With r²SCAN, we obtain for KTaV2O8 in R-3 (no spin) an atomic volume of 14.9 Å3/atom.
Calculations on the rubidium chromium chloride RbCrCl₃ in P3₁21, #152 with PBE+U yield an atomic volume of 26.9 Å3/atom.
With r²SCAN, we obtain for PdHg in P6/mmm (no spin) an atomic volume of 20.7 Å3/atom. As measured, PdHg (P4/mmm) has a volume of 16.95 Å³/atom (diffraction).
With optB86b-vdW, we obtain for the zinc thorium tin bromide ZnThSnBr₈ in I4̄, #82 an atomic volume of 30.7 Å3/atom.
With r²SCAN, we obtain for AgBPO₂F₅ in P1, #1 an atomic volume of 14.8 Å3/atom.
With HSE06, we obtain for Ba₂LaSbO₆ in Fm3̄m, #225 an atomic volume of 16.2 Å3/atom.
Calculations on the cesium magnesium fluoride Cs₂MgF₄ in I4/mmm, #139 with r2SCAN+rVV10 yield an atomic volume of 17.9 Å3/atom.
With r2SCAN+U, we obtain for the cesium manganese fluoride CsMnF₄ in P4/mbm, #127 an atomic volume of 17.0 Å3/atom. When CsMnF4 (P4/nmm) is measured, the volume is 16.66 Å³/atom (diffraction).
Calculations on the barium tantalum selenide BaTa₂Se₄ in Pmm2, #25 with r2SCAN+rVV10 yield an atomic volume of 24.7 Å3/atom.
Calculations on the lead indium telluride Pb₄InTe₅ in I4/mmm, #139 with r2SCAN+rVV10 yield an atomic volume of 33.4 Å3/atom.
With r2SCAN+U+rVV10, we obtain for CoTeO4 in I41md an atomic volume of 11.1 Å3/atom.
With r2SCAN+U, we obtain for Cr2TiO4 in Fd-3m an atomic volume of 11.0 Å3/atom.
With r2SCAN+rVV10, we obtain for Cs2HfBr6 in P-3m1 an atomic volume of 34.3 Å3/atom.
Calculations on lithium iron(III) oxide in C2/m, #12 with r2SCAN+U yield an atomic volume of 9.0 Å3/atom.
Calculations on TiVF7 in Imma with r2SCAN+U yield an atomic volume of 14.7 Å3/atom.
Calculations on KH₂PO₃S in Cm, #8 with r2SCAN0 yield an atomic volume of 14.2 Å3/atom. When it is measured, the volume is 14.40 Å³/atom (293 K, diffraction).
Calculations on (H₃O)GeF₅ in P2₁, #4 with r²SCAN yield an atomic volume of 11.1 Å3/atom.
With r2SCAN+U, we obtain for the cesium manganese oxide Cs₂MnO₃ in I2₁2₁2₁, #24 an atomic volume of 19.5 Å3/atom.
Calculations on the iron chromium oxide Fe₃CrO₆ in R32, #155 with HSE06 yield an atomic volume of 9.9 Å3/atom.
With r2SCAN+rVV10, we obtain for the rubidium copper indium bromide Rb₂CuInBr₆ in R3̄, #148 an atomic volume of 29.7 Å3/atom.
With r²SCAN, we obtain for the tantalum cobalt silicide TaCo₃Si₂ in P6/mmm, #191 an atomic volume of 11.9 Å3/atom.
Calculations on PdCuSn in P4/nmm with r²SCAN yield an atomic volume of 16.7 Å3/atom.
Calculations on the barium lutetium titanium oxide Ba₄Lu₂Ti₂O₁₁ in R32, #155 with HSE06 yield an atomic volume of 16.3 Å3/atom.
With HSEsol, we obtain for the potassium magnesium phosphide KMgP in P4/nmm, #129 an atomic volume of 24.4 Å3/atom.
With r2SCAN+rVV10, we obtain for AlPS4 in P42/nmc an atomic volume of 25.2 Å3/atom. Experiment gives AlPS4 (P222) a volume of 23.99 Å³/atom (diffraction).
Calculations on (BrCl)(ICl) in Aem2, #39 with r2SCAN+D3 yield an atomic volume of 31.6 Å3/atom.
With r2SCAN+rVV10, we obtain for the calcium aluminum antimonide Ca₃AlSb₃ in Cmce, #64 an atomic volume of 30.2 Å3/atom.
Calculations on Au₂O(SO₄) in Cmme, #67 with r2SCAN+rVV10 yield an atomic volume of 14.1 Å3/atom.
Calculations on the scandium iron cobalt boride ScFe₂Co₂B₄ in P4₂mc, #105 with PBE yield an atomic volume of 9.3 Å3/atom.
Calculations on the strontium rhodium fluoride SrRhF₆ in R3̄, #148 with r²SCAN yield an atomic volume of 15.5 Å3/atom.
Calculations on molybdenum mononitride in P6̄m2, #187 (ISPIN = 1) with r²SCAN yield an atomic volume of 10.0 Å3/atom. In experiments on MoN (P63mc), the volume is 10.01 Å³/atom (diffraction).
Calculations on Fe3NiAs4 in Pm with r²SCAN yield an atomic volume of 14.0 Å3/atom.